DFT results

Formula & Symmetry & System & expt. & Theory & Calculated energy gap [eV] \\
\hline
PdPtTe2 & P-3m1, No. 164 & - & - & WC & 0.00 \\
Na2Li & P-3m1, No. 164 & - & - & PW91 & 0.00 \\
rock-salt CaSe & Fm-3m, No. 225 & - & band gap = 3.85 eV & PBE0@PBE & 3.86 \\
Zn2GeP2Cl2 & C2 & sheet, 1 layer & - & revPBE+D3(BJ) & 1.17 \\
ReSTe & F-43m, No. 216 & - & - & HSE03 & 0.38 \\
K6MnCl8 & Fm-3m & - & - & HSE06 & 4.99 \\
alpha-CdSO4 & Pmn21, No. 31 & - & - & HSE06@PBE & 4.90 \\
In3Se2S & Cm, No. 8 & - & - & PBE+D3(BJ) & 0.44 \\
BiSbSe2Te & R3m, No. 160 & - & BiSbSe2Te (alloy, R-3m): band gap = 0.26 eV (5 K, onset of infrared transmittance) & HSE06@PBE & 0.96 \\
MnP-type PdSi & Pnma & (100) surface, 11.2 Å film & bulk PdSi (B31, Pnma): band gap = 0 eV (a metal, no gap) & PBE & 0.00 \\
rock-salt ZrN(1 1 0) surface & - & 9.6 Å film & bulk ZrN (NaCl type, Fm-3m): band gap = 0 eV (a metal, no gap) & WC & 0.00 \\
CdZnTe2(11-20) surface & P3m1, No. 156 & 11.3 Å film & - & PBE & 1.52 \\
TaWSi4 & - & (010) film, about 8 Å thick ({001} on the underlying tetragonal axes), with Ge for the outermost Si & - & PBE & 0.00 \\
AgAlTe2(11-20) surface & R-3m, No. 166 & 4.1 Å film & bulk AgAlTe2 (chalcopyrite, I-42d): band gap = 2.27 eV (direct) & PBE & 2.19 \\
orthorhombic InS & Pnnm, No. 58 & - & band gap = 2.11 eV (orthorhombic, single crystal, 10 K, optical absorption) & PBEsol & 0.83 \\
InBr & Cmcm & (010) surface, 6.0 Å film & bulk InBr (Cmcm): band gap = 2.13 eV (single crystal, 2 K, wavelength-modulated absorption) & HSE06 & 3.03 \\